{"compound": "CaScSe₂(100) surface", "space_group": "P4/nmm", "system": "4.0 Å thin film", "method": "HSE06 hybrid DFT", "calculated energy gap [eV]": 0.00}
{"compound": "14H-lead iodide", "system": "two-dimensional (2D) nanosheet, 4L", "method": "rVV10", "calculated energy gap [eV]": 2.08, "measured": "PbI2 (R-3m): band gap = 2.98 eV (film, 1 layer, scanning tunnelling spectroscopy)"}
{"compound": "Ba₂SrAg", "space_group": "Pnma", "method": "MS-PBEl", "calculated energy gap [eV]": 0.00}
{"compound": "CaSn₂Br₆", "space_group": "C2/m", "system": "two-dimensional (2D) nanosheet, 2L", "method": "DFT-LDA", "calculated energy gap [eV]": 2.40}
{"compound": "Pd5Ag2", "space_group": "C2/c", "system": "(110) surface, 9.0 Å film", "method": "HSE06 hybrid DFT", "calculated energy gap [eV]": 0.00}
{"compound": "KCrS₂ (potassium chromium disulfide)", "space_group": "P3̄m1", "method": "mBEEF", "calculated energy gap [eV]": 1.94}
{"compound": "Zr₄O₄TeS₃", "space_group": "I4mm", "method": "r2SCAN+D3(BJ)", "calculated energy gap [eV]": 1.30}
{"compound": "ordered Ba₀.₅Sr₀.₅Ge(010) surface", "space_group": "Pmc2₁", "system": "18.8 Å thin film", "method": "v2-sregTM", "calculated energy gap [eV]": 0.00}
{"compound": "TaRh₃(0001) surface", "space_group": "P6₃/mmc", "system": "11.0 Å thin film", "method": "WC", "calculated energy gap [eV]": 0.00}
{"compound": "ordered Sn₀.₅Ge₀.₂₅Si₀.₂₅(110) surface", "space_group": "I4̄2d", "system": "H-capped slab of thickness 6.4 Å", "method": "r2SCAN+rVV10+SOC", "calculated energy gap [eV]": 1.44}
{"compound": "Ca2LuSbO6", "space_group": "R-3", "system": "(11-20) surface, 11.4 Å film", "method": "optPBE-vdW", "calculated energy gap [eV]": 2.42}
{"compound": "cubic perovskite CsCdBr3", "space_group": "Pm-3m", "method": "HSE06@PBE", "calculated energy gap [eV]": 1.75, "measured": "CsCdBr3 (P63/mmc): optical gap = 4.1 eV (experimental value quoted from earlier work)"}
{"compound": "WTiSi2C4", "space_group": "P3m1", "method": "HSE12s", "calculated energy gap [eV]": 0.00}
{"compound": "Ge₂SbTe₄(110) surface", "space_group": "C2/m", "system": "11.6 Å thin film", "method": "HSE06 hybrid DFT", "calculated energy gap [eV]": 0.00}
{"compound": "Ba₆GaBi₂", "space_group": "P6̄2m", "method": "rVV10", "calculated energy gap [eV]": 0.00}
{"compound": "Cs₂ThI₆(101̄0) surface", "space_group": "P3̄m1", "system": "21.7 Å thin film", "method": "r2SCAN+rVV10", "calculated energy gap [eV]": 3.45}